Simulation summary

DFT (r2SCAN) run on Fr₄Na₄Te₃Se [I4mm], +3% [110] uniaxial strain finished: theoretical smallest direct gap = 2.209 eV
DFT (PBEsol) run on PbCd₄S₃Se₂ [C2/m] finished: theoretical smallest direct gap = 0.998 eV
hybrid DFT (HSE06) run on Hf₂ZrTiO₈ [I-42m] finished: theoretical smallest direct gap = 5.286 eV
PBE0 run on InGa₃P₃Sb [Pm] finished: theoretical smallest direct gap = 1.253 eV
DFT (r2SCAN) run on calcite-type MgCO₃, -1.5% [1-100] uniaxial strain finished: theoretical smallest direct gap = 6.282 eV
PBE0 run on AlB₂N₃ [P3m1], +2% (11-20) biaxial strain, out-of-plane dimension fixed finished: theoretical smallest direct gap = 6.275 eV
DD-r²SCANH run on GeTe2 [Fdd2], +1.5% biaxial strain in the (001) plane finished: theoretical smallest direct gap = 1.589 eV
DFT (r2SCAN) run on Sc₂CuAgSn₂S₆ [Cm], +2% [100] uniaxial strain finished: theoretical smallest direct gap = 1.588 eV
DFT (r2SCAN) run on Pb₄SSe₂Te [P4/mmm] finished: theoretical smallest direct gap = 0.393 eV
hybrid DFT (HSE06) run on CuIn₂AsSe₂ [I-4m2] finished: theoretical smallest direct gap = 0.522 eV
DFT (r2SCAN) run on Rb₃AgBr₂ [I4/mmm] finished: theoretical smallest direct gap = 2.021 eV
CAM-B3LYP run on Cd3Hg2S5 [R3m], -3% uniaxial strain along [0001], other dimensions held finished: theoretical smallest direct gap = 3.671 eV, energy relative to the unstrained cell = 7.538 meV/atom, uniaxial stress, positive in tension = -3.130 GPa
DFT (r2SCAN) run on β-cristobalite SiO₂ [I-42d], +3% (100) biaxial strain finished: theoretical smallest direct gap = 6.186 eV [experiment: unstrained SiO2 (P42/mnm): optical gap 8.75 eV (single crystal, 290 K, optical absorption threshold)]
GFN1-xTB (tight binding) run on r-BN [R3m], -1.5% (0001) biaxial strain finished: theoretical smallest direct gap = 4.151 eV [experiment: BN (hexagonal (layered), P63/mmc): smallest direct gap 6.42 eV (film, 300 K, photocurrent excitation spectroscopy)]
vdW-DF-cx run on Ta2O5 [Pmmn], +3% uniaxial strain along [010], other dimensions held finished: theoretical smallest direct gap = 2.822 eV [experiment: unstrained Ta2O5 (Amm2): band gap 4.0 eV (powder, diffuse reflectance)]
mTASK run on AlB₂P₂As [Imm2] finished: theoretical smallest direct gap = 0.858 eV